DFT results

- InGa3AlAs2Sb3 (Cm), at 4.5 GPa: PET-MAD-S 1.6 (machine-learned potential) volume 25.5 Å³/atom
- V6Al2C (Immm): HSE06 volume 12.7 Å³/atom
- NaSrScF6 (P312): MS-PBEl volume 16.3 Å³/atom
- RbYS2 (P-3m1): WC volume 26.7 Å³/atom; vs observed: RbYS2 (R-3m): volume = 26.95 Å³/atom (302 K, diffraction)
- WPt (P4/nmm): MS-PBEl volume 15.3 Å³/atom
- zinc-blende CdSe, (110) plane strained biaxially by -3%: HSE06 volume 28.1 Å³/atom; vs observed: unstrained CdSe (P63mc): volume = 28.05 Å³/atom (diffraction)
- ZnSiN2 (R3m), at 5 GPa: rev-vdW-DF2 volume 10.3 Å³/atom
- Ti2SiGe (Pm): LDA volume 14.6 Å³/atom
- HfZr2SiC4 (P3m1), +1.5% biaxial strain in the (11-20) plane: SevenNet-l3i5+D3(BJ) (machine-learned potential) volume 15.0 Å³/atom
- SrMgCdInSn (C2): PET-OMAD-S (machine-learned potential) volume 26.8 Å³/atom
- FeBe3 (P4/mmm), under uniaxial strain of -0.8% in the [110] direction: r2SCAN-L (remark: not the ground state; doubtful: it relaxed to a cell whose proportions differ from the given one's by over 8%) volume 8.5 Å³/atom
- Ti3Cu4 (I4/mmm), -1% uniaxial strain along [001]: MACE-MPA-0 (machine-learned potential) volume 14.0 Å³/atom; vs observed: unstrained Ti3Cu4 (I4/mmm): volume = 13.86 Å³/atom (diffraction)